First-principles data

TiIn3 (space group I4/mmm) by LDA (remark: without LO-TO splitting) => ω_max(Γ) 200 cm^-1
r-boron monosulfide (space group R-3m, no. 166) by r2SCAN+D3(BJ) (remark: without LO-TO splitting) => ω_max(Γ) 1050 cm^-1 [observed: highest zone-centre phonon 1047 cm⁻¹ (rhombohedral, gamma-GaS type, powder, 300 K, Raman spectroscopy)]